DFT (PBE) predicts that Fe8Co5Pd3 [Cmm2] (-3% biaxial strain in the (001) plane) has a lattice parameter along the a axis of 5.357 Å, a cell parameter along the b axis of 8.158 Å, a unit-cell edge length c of 8.870 Å, a density of 9.087 g/cm3, a nearest-neighbor distance averaged over all atoms of 2.440 Å and a shortest Fe–X distance (X in the first shell) of 2.398 Å. DFT (PBE) gives Ti8C5 [R-3m] (-1.2% biaxial strain in the (0001) plane) a lattice parameter along the a axis of 6.061 Å, a unit-cell edge length c of 14.97 Å, a density of 4.635 g/cm3, a nearest-neighbor distance averaged over all atoms of 2.106 Å, a shortest C–X distance (X in the first shell) of 2.097 Å and a maximum first-shell bond length around carbon of 2.151 Å. When unstrained Ti8C5 (trigonal ordered, R-3m) is measured, a = 6.115, c = 14.9 Å. DFT (PBE) gives Co1 Li1 N2 Sr2 [P4_2/mnm, #136] ((001)-layered antiferromagnetic order) a lattice parameter along the a axis of 5.401 Å, a unit-cell edge length c of 7.372 Å, a density of 4.157 g/cm3 and a nearest-neighbor distance averaged over all atoms of 2.121 Å. When Co1 Li1 N2 Sr2 (P42/mnm) is measured, a = 5.433, c = 7.353 Å (single crystal, 293 K, single-crystal X-ray diffraction). DFT (PBEsol) predicts that Al3 N8 V3 [Pm, #6] (under biaxial strain of +0.5% in the (100) plane) has a lattice parameter along the a axis of 7.470 Å, a cell parameter along the b axis of 3.192 Å, a unit-cell edge length c of 7.830 Å, a density of 3.474 g/cm3, a nearest-neighbor distance averaged over all atoms of 1.804 Å and a shortest V–X distance (X in the first shell) of 1.713 Å. r2SCAN meta-GGA gives BiO2 [P42/mnm] (at 2 GPa) a lattice parameter along the a axis of 5.081 Å, a unit-cell edge length c of 3.531 Å, a density of 8.780 g/cm3, a nearest-neighbor distance averaged over all atoms of 2.210 Å, a shortest Bi–X distance (X in the first shell) of 2.210 Å and a maximum first-shell bond length around bismuth of 2.243 Å. DFT (PBEsol) gives Co2OTe [P3m1] (+1.2% uniaxial strain along [11-20]) a lattice parameter along the a axis of 3.409 Å, a unit-cell edge length c of 5.785 Å, a density of 7.385 g/cm3, a nearest-neighbor distance averaged over all atoms of 2.007 Å, a shortest O–X distance (X in the first shell) of 1.824 Å and a maximum first-shell bond length around oxygen of 1.980 Å. DFT (PBE) predicts that BST 50/50 [P4/mmm, #123] has a lattice parameter along the a axis of 5.640 Å, a unit-cell edge length c of 3.983 Å, a density of 5.461 g/cm3, a nearest-neighbor distance averaged over all atoms of 2.156 Å, a shortest Ti–X distance (X in the first shell) of 1.991 Å and a maximum first-shell bond length around titanium of 1.994 Å. DFT (PBE) predicts that Hf2 Se10 Zr3 [C2/m, #12] (-0.75% axial strain in the [010] direction) has a lattice parameter along the a axis of 12.72 Å, a cell parameter along the b axis of 4.965 Å, a unit-cell edge length c of 12.10 Å, a density of 7.046 g/cm3, a nearest-neighbor distance averaged over all atoms of 2.691 Å and a shortest Hf–X distance (X in the first shell) of 2.650 Å. DFT (PBE) gives La2AlGaO6 [R-3] (at 20 GPa) a lattice parameter along the a axis of 5.334 Å, a unit-cell edge length c of 12.91 Å, a density of 7.367 g/cm3, a nearest-neighbor distance averaged over all atoms of 1.976 Å, a shortest Ga–X distance (X in the first shell) of 1.933 Å and a maximum first-shell bond length around gallium of 1.933 Å. DFT (PBEsol) gives tetragonal CsAuCl3 perovskite [I4/mmm] (+0.8% uniaxial strain along [001]) a lattice parameter along the a axis of 7.316 Å, a unit-cell edge length c of 10.91 Å, a density of 4.959 g/cm3, a nearest-neighbor distance averaged over all atoms of 2.592 Å, a shortest Au–X distance (X in the first shell) of 2.296 Å and a maximum first-shell bond length around gold of 2.332 Å. When unstrained CsAuCl3 (tetragonal perovskite superlattice, I4/mmm) is measured, a = 7.49, c = 10.87 Å. DFT (PBEsol) predicts that Ge1 Si3 Ti3 Zr1 [Pm, #6] (under biaxial strain of -3% in the (001) plane) has a lattice parameter along the a axis of 4.939 Å, a cell parameter along the b axis of 3.531 Å, a unit-cell edge length c of 7.305 Å, a density of 5.407 g/cm3, a nearest-neighbor distance averaged over all atoms of 2.464 Å and a shortest Zr–X distance (X in the first shell) of 2.569 Å. DFT (PBEsol) predicts that Ge1 K1 Li3 O4 [P-1, #2] (under biaxial strain of -1.5% in the (001) plane) has a lattice parameter along the a axis of 5.398 Å, a cell parameter along the b axis of 5.894 Å, a unit-cell edge length c of 6.776 Å, a density of 3.312 g/cm3, a nearest-neighbor distance averaged over all atoms of 1.918 Å and a shortest Ge–X distance (X in the first shell) of 1.766 Å. DFT (PBEsol) predicts that Ag7 Cu3 Pd2 Sn4 [Pm, #6] (-1.2% axial strain in the [001] direction) has a lattice parameter along the a axis of 5.797 Å, a cell parameter along the b axis of 4.605 Å, a unit-cell edge length c of 9.975 Å, a density of 10.19 g/cm3, a nearest-neighbor distance averaged over all atoms of 2.767 Å and a shortest Pd–X distance (X in the first shell) of 2.741 Å. DFT (PBEsol) gives Al1 As3 La2 [P-6m2, #187] (at 1 GPa) a lattice parameter along the a axis of 4.057 Å, a unit-cell edge length c of 10.54 Å, a density of 5.855 g/cm3, a nearest-neighbor distance averaged over all atoms of 2.889 Å, a shortest La–X distance (X in the first shell) of 2.997 Å and a maximum first-shell bond length around lanthanum of 3.348 Å. DFT (PBEsol) predicts that an isolated sheet of Hf1 Se6 Zr1 has a lattice parameter along the a axis of 3.707 Å, a cell parameter along the b axis of 5.338 Å, a nearest-neighbor distance averaged over all atoms of 2.550 Å, a thickness d from the bottommost to the topmost atom of 6.137 Å, a shortest Zr–X distance (X in the first shell) of 2.724 Å and a maximum first-shell bond length around zirconium of 2.842 Å. DFT (PBE) predicts that Al1 Cu3 Ni2 [Pm, #6] (under biaxial strain of -1.2% in the (001) plane) has a lattice parameter along the a axis of 4.312 Å, a cell parameter along the b axis of 2.595 Å, a unit-cell edge length c of 12.71 Å, a density of 7.826 g/cm3, a nearest-neighbor distance averaged over all atoms of 2.495 Å and a shortest Ni–X distance (X in the first shell) of 2.454 Å. r2SCAN meta-GGA predicts that Al2 P1 Sb1 [P3m1, #156] has a lattice parameter along the a axis of 4.102 Å, a unit-cell edge length c of 6.787 Å, a density of 3.471 g/cm3, a nearest-neighbor distance averaged over all atoms of 2.456 Å, a shortest Sb–X distance (X in the first shell) of 2.591 Å and a maximum first-shell bond length around antimony of 2.665 Å. DFT (PBEsol) predicts that Ba1 Ca1 Hf1 O6 Zr1 [Pmmm, #47] (at 3 GPa) has a lattice parameter along the a axis of 4.100 Å, a cell parameter along the b axis of 5.804 Å, a unit-cell edge length c of 5.809 Å, a density of 6.524 g/cm3, a nearest-neighbor distance averaged over all atoms of 2.214 Å and a shortest Hf–X distance (X in the first shell) of 2.043 Å. DFT (PBE) predicts that Cu [Fm-3m] has a lattice parameter along the a axis of 3.640 Å, a density of 8.754 g/cm3 and a nearest-neighbor distance averaged over all atoms of 2.574 Å. As measured, Cu (Fm-3m) has a = 3.61 Å (cubic) and a density of 8.93 g/cm³ (cubic, 298 K). DFT (PBE) predicts that Al2 Bi1 Lu1 O6 [R3, #146] (under biaxial strain of +1.2% in the (0001) plane) has a lattice parameter along the a axis of 5.406 Å, a unit-cell edge length c of 13.11 Å, a density of 8.015 g/cm3, a nearest-neighbor distance averaged over all atoms of 2.001 Å, a shortest Al–X distance (X in the first shell) of 1.903 Å and a maximum first-shell bond length around aluminum of 1.999 Å. rev-vdW-DF2 gives Ge2Al2Te5 [P-3m1] a lattice parameter along the a axis of 4.100 Å, a unit-cell edge length c of 16.80 Å, a density of 5.685 g/cm3, a nearest-neighbor distance averaged over all atoms of 2.859 Å, a shortest Al–X distance (X in the first shell) of 2.733 Å and a maximum first-shell bond length around aluminum of 3.001 Å. rev-vdW-DF2 gives GaB5N3P3 [P-6m2] a lattice parameter along the a axis of 3.033 Å, a unit-cell edge length c of 19.93 Å, a density of 2.705 g/cm3, a nearest-neighbor distance averaged over all atoms of 1.752 Å, a shortest Ga–X distance (X in the first shell) of 1.751 Å and a maximum first-shell bond length around gallium of 1.751 Å. DFT (PBE) predicts that C2 Hf3 Ni7 [P6_3/mmc, #194] has a lattice parameter along the a axis of 4.984 Å and a unit-cell edge length c of 13.42 Å. rev-vdW-DF2 predicts that C3 Ge1 Sn2 [P3m1, #156] (at 6 GPa) has a lattice parameter along the a axis of 2.993 Å, a unit-cell edge length c of 11.04 Å, a density of 6.711 g/cm3, a nearest-neighbor distance averaged over all atoms of 1.967 Å, a shortest C–X distance (X in the first shell) of 1.446 Å and a maximum first-shell bond length around carbon of 1.806 Å.